{"compound": "spinel ZnV2O4", "method": "r²SCAN", "calculated band gap [eV]": 0.30}
{"compound": "Fe2Sc2S5", "space_group": "Cmc21", "method": "r²SCAN", "calculated band gap [eV]": 0.20}
{"compound": "K2Sn3O7", "space_group": "Pnma, orthorhombic", "method": "HSE06", "calculated band gap [eV]": 3.58}
{"compound": "LaCuTe2", "space_group": "R-3m, rhombohedral", "method": "DD-r²SCANH with spin-orbit coupling", "calculated band gap [eV]": 2.38}
{"compound": "Be2GeSiN4", "space_group": "Pc, monoclinic", "method": "HSE06", "calculated band gap [eV]": 6.07}
{"compound": "Tm3InN", "space_group": "Pm-3m", "method": "r²SCAN", "remark": "4f levels left out", "calculated band gap [eV]": 0.00}
{"compound": "InSI", "space_group": "I4_1/a, tetragonal", "method": "HSE06", "calculated band gap [eV]": 2.86}
{"compound": "Sr3ZnON2", "space_group": "P4/mmm", "method": "DD-r²SCANH with spin-orbit coupling", "calculated band gap [eV]": 2.44}
{"compound": "Ag2CdGeSe4", "space_group": "I-4, tetragonal", "method": "HSE06", "calculated band gap [eV]": 1.13}
{"compound": "Ra2IrO5", "space_group": "Pnma, orthorhombic", "method": "HSE06", "calculated band gap [eV]": 1.90}
{"compound": "CaMg2H6", "space_group": "P4/mmm, tetragonal", "method": "HSE06", "calculated band gap [eV]": 3.42}
{"compound": "CsPbBr3", "space_group": "Pnma, orthorhombic", "method": "HSE06+D3", "calculated band gap [eV]": 3.69}
{"compound": "BeGeAsP", "space_group": "Cc, monoclinic", "method": "HSE06", "calculated band gap [eV]": 1.39}
{"compound": "Sr2La2O5", "space_group": "Cmce, orthorhombic", "method": "HSE06", "calculated band gap [eV]": 4.95}
{"compound": "LaCuTeS", "space_group": "P2_1/c, monoclinic", "method": "r²SCAN", "calculated band gap [eV]": 0.68}
{"compound": "Mg3WO6", "space_group": "P21/c", "method": "HSE06", "calculated band gap [eV]": 4.74}
{"compound": "Nd2Ti2O7", "space_group": "Fd-3m, cubic", "method": "HSE06", "remark": "4f levels left out", "calculated band gap [eV]": 4.47}
{"compound": "BaTiF6", "space_group": "R-3m, rhombohedral", "method": "r²SCAN+U+rVV10", "calculated band gap [eV]": 5.14}
{"compound": "Ti2Si2O7", "space_group": "C2/m, monoclinic", "method": "HSE06", "calculated band gap [eV]": 3.19}
{"compound": "Al2GeTe", "space_group": "I-42d, tetragonal", "method": "HSE06 with spin-orbit coupling", "calculated band gap [eV]": 1.45}
{"compound": "Ba4Nb2O9", "space_group": "P63/m", "method": "r²SCANh", "calculated band gap [eV]": 4.98}
{"compound": "GaAl2N3", "space_group": "Cm, monoclinic", "method": "HSE06", "calculated band gap [eV]": 4.68, "measured": "GaAl2N3 (alloy, P63mc): band gap 4.87 eV (film, optical transmittance and reflectance)"}
{"compound": "CaZr(BO3)2", "space_group": "R-3, rhombohedral", "method": "r²SCAN", "calculated band gap [eV]": 5.04}
{"compound": "alpha-PbO2-type GeO2", "method": "HSE06", "calculated band gap [eV]": 3.98, "measured": "GeO2 (rutile, P42/mnm): band gap 4.68 eV (10 K, optical absorption)"}
{"compound": "CaW2O6", "space_group": "Pnma", "method": "r²SCANh", "calculated band gap [eV]": 0.00}
{"compound": "Ca6TiO8", "space_group": "Fm-3m", "method": "HSE06", "calculated band gap [eV]": 5.20}
{"compound": "LiNbO3-type MgSnO3", "method": "HSE06", "calculated band gap [eV]": 4.14, "measured": "MgSnO3 (phase not stated): optical gap 3.38 eV (film, direct allowed, spray-deposited from 1:1 Mg:Sn solution, annealed at 500 C, Tauc plot)"}
{"compound": "Mg2RuSi2", "space_group": "C2/m, monoclinic", "method": "r²SCAN", "calculated band gap [eV]": 0.00}
{"compound": "Li2BaMg(PO4)2", "space_group": "P-3, trigonal", "method": "HSE06", "calculated band gap [eV]": 7.90}
{"compound": "FeCo5", "space_group": "Cmmm, orthorhombic", "method": "r²SCAN", "calculated band gap [eV]": 0.00}
{"compound": "HgCd2Se3", "space_group": "Imm2, orthorhombic", "method": "G0W0 with spin-orbit coupling", "calculated band gap [eV]": 0.84}
{"compound": "Nd2O2Se", "space_group": "P-3m1, trigonal", "method": "an optimally tuned hybrid", "remark": "4f levels left out", "calculated band gap [eV]": 3.84}